compound & space group & method & V/N [A^3/atom] & experimental value \\
\hline
palladium ditelluride & P$\bar{3}$m1 & HSE06 & 25 & volume = 23.90 Å³/atom (113 K, diffraction) \\
osmium sesquisilicide & Pbcn & optB88-vdW & 14 & volume = 13.74 Å³/atom (diffraction) \\
cubic lutetium dihydride & - & B3LYP & 11 & volume = 10.62 Å³/atom (diffraction) \\
LiFePO4 & Pnma & rVV10 & 11 & volume = 10.41 Å³/atom (diffraction) \\
CaTaO2N & Pmc21 & optB86b-vdW & 12 & - \\
LaCoGe$_{3}$ & I4mm & r²SCAN & 19 & volume = 18.67 Å³/atom (diffraction) \\
CdI2-type titanium ditelluride & - & PBE & 29 & volume = 26.76 Å³/atom (diffraction) \\
C15 ZrFe2 & Fd-3m & B3LYP & 16 & volume = 14.83 Å³/atom (diffraction) \\
antifluorite sodium sulphide & Fm$\bar{3}$m & PBE & 24 & volume = 23.39 Å³/atom (diffraction) \\
o-silicon phosphide & - & HSE06+D3 & 19 & volume = 20.64 Å³/atom (293 K, diffraction) \\
rutile ZnF2 & P42/mnm & PBEsol & 12 & volume = 11.55 Å³/atom (diffraction) \\
Heusler Mn$_{2}$VGa & Fm$\bar{3}$m & revPBE+D3 & 12 & volume = 14.15 Å³/atom (diffraction) \\
half-Heusler LuPtBi & - & PBEsol & 24 & - \\
β-magnesium molybdate & - & B3LYP & 14 & volume = 13.23 Å³/atom (293 K, diffraction) \\
BaCuTeF & P4/nmm & PBEsol & 22 & - \\
gadolinium arsenide & Fm$\bar{3}$m & PBE & 26 & volume = 25.08 Å³/atom (diffraction) \\
spinel zinc cobaltite & - & BEEF-vdW & 10 & - \\
AlSb & F-43m & LAK & 31 & volume = 28.86 Å³/atom (diffraction) \\
alpha-iron tetraphosphide & - & PBEsol & 14 & FeP4 (C2221): volume = 14.13 Å³/atom (diffraction) \\
galaxite (manganese aluminate) & - & LDA & 9 & - \\
cubic Laves phase lanthanum dialuminide & Fd$\bar{3}$m & LDA & 21 & - \\
diaspore (AlO(OH)) & Pnma & PBE0 & 7 & volume = 7.38 Å³/atom (diffraction) \\
magnetoplumbite-type barium hexaferrite & - & rVV10 & 10 & volume = 10.75 Å³/atom (diffraction) \\
D022 VPt3 & I4/mmm & PBE0 & 15 & volume = 14.58 Å³/atom (diffraction) \\